PBE gives a (11-20) slab of InAu<sub>2</sub>Bi [P-6m2] (film 4.4 angstroms in thickness) (remark: doubtful) a density of states within about 0.2 eV of the Fermi energy of 0.688 states/eV per atom. PBEsol+D3(BJ) predicts that a (110) slab of cubic gallium(III) phosphide (film 9.7 angstroms in thickness) has an ionization potential (IP) of 5.33 eV. In the lab, it shows an ionisation energy of 6.01 eV ((110) face). PET-MAD-S 1.6 (machine-learned potential) predicts that YScInN<sub>3</sub> [Amm2] has an enthalpy of formation of -1.32 eV/atom. PBEsol predicts that a (11-20) slab of FeCoNi [P3m1] (film 3.7 angstroms in thickness) has a density of states within about 0.2 eV of the Fermi energy of 1.336 states/eV per atom, a spin polarisation of the electronic states near the Fermi level of -71.23 % and a largest local magnetic moment (spin contribution) of 2.870 μ_B. PBE+D3(BJ) predicts that LuNbS6 [Pm] has an enthalpy of formation of -1.14 eV/atom. SevenNet-0+D3(BJ) (machine-learned potential) gives a 2D form of WMoSe<sub>4</sub> [C2/m] (layer count 2) a cleavage energy E<sub>cl</sub> of 0.56 J/m². r²SCAN gives a neutral In antisite on the Al site in InGa<sub>2</sub>AlP<sub>4</sub> [Amm2] (32-site supercell) a mean radial shift ⟨Δr⟩ of the defect's first neighbours (negative if inward) of 0.135 angstrom and a largest displacement of a host atom of 0.143 angstrom. EAM (force field) predicts that L12 PdAu<sub>3</sub> has a G<sub>H</sub> of 33.56 GPa, a Hill Young's modulus E<sub>H</sub> of 94.60 GPa, a mixing energy relative to Pd and Au in the Fm-3m structure of -28.46 meV atom⁻¹, a ν<sub>VRH</sub> of 0.409, a polycrystalline longitudinal elastic wave velocity v<sub>l</sub> of 3.517 km/s and a transverse wave speed c<sub>T</sub> in a polycrystalline solid of 1.379 km/s.